tetragonal Ga$_5$NiU in P4/mmm, #123 by r2SCAN -> total magnetic moment per atom 0.0 μB per atom
(110) cubic BiRhTe surface in P2$_1$3, #198 by r2SCAN+rVV10 -> γ$_{surf}$ 1.2 J/m²
tetragonal AgORb in I4/mmm, #139 by r2SCAN -> V/N 24 Å³/atom [lab value: volume 23.74 Å³/atom (diffraction)]
orthorhombic Al$_5$V$_4$ in Fmmm, #69 by r2SCAN -> total magnetic moment per atom 0.0 μB per atom
trigonal BiTe$_2$Y$_3$ in P$\bar{3}$m1, #164 by r2SCAN+rVV10 -> V/N 30 Å³/atom
orthorhombic BNbPd in Cmcm, #63 by r2SCAN+rVV10 -> shear elastic modulus 122 GPa, elastic modulus 314 GPa
triclinic O$_3$SiSr in P$\bar{1}$, #2 by HSE06 -> V/N 14 Å³/atom [lab value: O3SiSr (C2/c): volume 14.87 Å³/atom (293 K, diffraction)]
Bi2SnS4 in R-3m by DD-r2SCANH with spin-orbit coupling -> computed band gap 0.6 eV [lab value: Bi2SnS4 (hexagonal): band gap 0.54 eV]
Ag2MgSnS4 in Pc by r2SCAN+rVV10 -> computed band gap 1.4 eV
rhombohedral ordered Mg$_{0.75}$Zn$_{0.25}$O in R$\bar{3}$m, #166 by r2SCAN -> computed band gap 4.1 eV
monoclinic Mg$_3$O$_6$W in P2$_1$/c, #14 by r2SCAN -> theoretical density 5.74 g/cc, signed distance to the hull of all other phases (positive above) 62 meV atom⁻¹, crystal binding energy relative to isolated atoms 5.73 eV per atom
CsCl-type CoGa, no spin by r2SCAN -> V/N 12 Å³/atom [lab value: CoGa (Pm-3m): volume 11.98 Å³/atom (diffraction)]
cubic Cl$_4$Li$_2$Zn in Fd$\bar{3}$m, #227 by r2SCAN -> total magnetic moment per atom 0.0 μB per atom
trigonal ordered Cd$_{0.2}$Zn$_{0.8}$S in P3m1, #156 by the study of doping limits (r2SCAN, against HSE06's band edges) -> n-type dopability limit below the conduction-band minimum (CBM) 0.17 eV
monoclinic LaO$_4$Sb in P2$_1$/c, #14 by r2SCAN+rVV10 -> theoretical density 6.49 g/cc, signed distance to the hull of all other phases (positive above) 123 meV atom⁻¹, crystal binding energy relative to isolated atoms 5.58 eV per atom
cubic Cu$_3$Ni$_4$O$_{12}$Y in Im$\bar{3}$, #204 by r2SCAN -> shear elastic modulus 101 GPa, elastic modulus 264 GPa
monoclinic Ge$_7$O$_{32}$TcZr$_8$ in C2, #5 by r2SCAN -> V/N 11 Å³/atom
cubic O$_2$Zr in Fm$\bar{3}$m, #225 by HSE06 -> computed band gap 5.0 eV [lab value: band gap 5.7 eV (cubic)]
rhombohedral Mn$_5$Ni$_8$Sn$_3$ in R$\bar{3}$m, #166 by r2SCAN+rVV10 -> highest magnetic moment on any atom 3.80 μB, volume magnetization μ$_{0M}$ 1.26 T, absolute spin polarisation at the Fermi level 33 %, energy by which FM order is favored over the best competing order 10 meV per magnetic atom
KSrNb2O6 in P4/mmm by r2SCAN+rVV10 -> K$_0$ 199 GPa
CdZn2S3 in Cc, Al on Cd's site by a hydrogen-like model (on r2SCAN's band mass) (remark: a hydrogen-like estimate) -> E$_C$ − E$_D$ (HSE06) 0.03 eV, HSE06 trap depth of the deepest defect level, relative to the nearest band edge 0.03 eV
tetragonal AsCu$_3$S$_4$ by r2SCAN+rVV10 -> theoretical density 4.57 g/cc, crystal binding energy relative to isolated atoms 3.76 eV per atom, density of states at the Fermi level 0.03 per eV per atom [lab value: density 4.478 g/cm³ (luzonite, X-ray density)]
monoclinic C$_2$F$_5$LaN$_4$Sr$_3$ in Cm, #8 by r2SCAN -> ΔH$_f$ -2.6 eV per atom
cubic CNb by r2SCAN -> surface energy of the most stable facet and termination in the C-rich limit 1.49 J/m², WF of the most easily formed facet in its most stable termination at the carbon-rich chemical potential limit 3.64 eV